Computed values

| Compound | Symmetry | System | Method | Volume [Å³/atom] | lab value |
|---|---|---|---|---|---|
| VHf$_3$S$_8$ | R$\bar{3}$m | - | r²SCAN+D3(BJ) | 21.8 | - |
| C$_{10}$H$_6$N$_2$O$_4$ | P$\bar{1}$ | at 4.5 GPa | r²SCAN+D4 | 8.3 | C10H6N2O4 (P-1) at ambient pressure: volume 10.78 Å³/atom (diffraction) |
| Mn$_2$RuBi$_3$O$_9$ | C2/m | - | r2SCAN meta-GGA | 12.4 | - |
| W$_8$Ta$_2$Hf | C2/m | - | DFT (PBEsol) | 16.3 | - |
| AlNiRh | P3m1 | - | PET-OMat-S (machine-learned potential) | 13.4 | - |
| AgBr2Cl2Tl | Cm | - | PET-OMat-S+D3(BJ) (machine-learned potential) | 27.4 | - |
| Li2MoF6 | P312 | - | WC | 11.2 | Li2MoF6 (P42/mnm): volume 11.21 Å³/atom (diffraction) |
| wurtzite mercury telluride | - | - | Stillinger-Weber (force field) | 33.7 | HgTe (F-43m): volume 33.70 Å³/atom (diffraction) |